| compound | symmetry | system | functional | result | experiment |
|---|---|---|---|---|---|
| B2 TiRu | Pm-3m | (110) facet, film 13.1 angstroms in thickness | DFT (r2SCAN) | calculated bandgap 0.00 eV | bulk TiRu (B2, Pm-3m): band gap = 0 eV (a metal, no gap) |
| InAlN2 | I-42d | (110) facet, film 5.0 angstroms in thickness | DFT (PBEsol) | calculated smallest direct gap 0.765 eV | Al0.5In0.5N (alloy, wurtzite, P63mc): optical gap = 2.56 eV (film, sputtered on sapphire, degenerate n-type 10^20-10^21 cm-3, Burstein-Moss shifted) |
| nickel (Ni) | - | - | DFT (r2SCAN) | mean density of states in a window of roughly ±0.4 eV centred on EF 1.204 states/eV per atom; spin polarization near the Fermi level -77.30 %; largest atomic spin magnetic moment 0.737 μB | ordered moment = 0.62 μB (for Ni, neutron scattering) |
| hafnium zirconate (HfZrO4) | Cmmm | (100) facet, film 10.4 angstroms in thickness | rev-vdW-DF2 | IP 7.23 eV | - |